Calculated properties

Calculations on La₆MoO₁₂ (R3̄, No. 148) with GGA-PBEsol yield a computed widest gap near the Fermi level of 2.454 eV and a computed gap between filled and empty levels of 2.454 eV.
With rev-vdW-DF2, we obtain for Bi substituting for Ba in cubic BaZrO3 (Pm-3m) (1 in 8) a computed widest gap near the Fermi level of 3.361 eV and a computed gap between filled and empty levels of 0.000 eV. When undoped BaZrO3 (Pm-3m) is measured, the band gap is 5.1 eV (powder, UV-vis diffuse reflectance).
With DSH, we obtain for FLaS (Pnma, No. 62) a computed widest gap near the Fermi level of 4.786 eV and a computed gap between filled and empty levels of 4.786 eV. Measurements on FLaS (P4/nmm) find a band gap of 2.8 eV (optical absorption edge).
Calculations on Zn substituting for Ga (Zn_Ga) in a sheet of GaHgITe (1 in 9) with HSE yield a computed widest gap near the Fermi level of 1.272 eV, a computed gap between filled and empty levels of 0.575 eV, a net spin moment of the cell of 1 μB and a largest spin moment on one atom of 0.198 μB.
Calculations on Tl substituting for Cd (Tl_Cd) in wurtz-stannite Ag₂CdS₄Si (1 in 4) with r²SCAN yield a computed widest gap near the Fermi level of 1.170 eV and a computed gap between filled and empty levels of 0.187 eV. Experimentally, undoped Ag2CdS4Si (Pmn21) has a band gap of 2.56 eV (powder, diffuse reflectance).
With r²SCAN, we obtain for HfO₇Si₂V (C2, No. 5) a computed widest gap near the Fermi level of 1.902 eV and a computed gap between filled and empty levels of 1.902 eV.
Calculations on GeS₄Se₄Sn₃ (P2/m, No. 10) with HSE06+D3(BJ) yield a computed widest gap near the Fermi level of 1.215 eV and a computed gap between filled and empty levels of 1.215 eV.
Calculations on Br₆NaRbTe (P312, No. 149) with HSE yield a computed widest gap near the Fermi level of 3.357 eV and a computed gap between filled and empty levels of 3.357 eV.